Computed values

rhombohedral CuB2O4 (copper metaborate) (R-3, rhombohedral) by r2SCAN+U -> calculated bandgap 2.20 eV [experiment: CuB2O4 (tetragonal, I-42d): band gap 4.0 eV (single crystal, optical absorption)]
Fe2SBr2 (Cmcm) by r2SCAN+U+rVV10 -> ρ_calc 3.85 g/cc
orthorhombic BaHf5Sn3 (Immm, orthorhombic) by r²SCAN -> calculated bandgap 0.00 eV
monoclinic YAl3S6 (P2, monoclinic) by r2SCAN+rVV10 -> net spin moment 0.00 μ_B/atom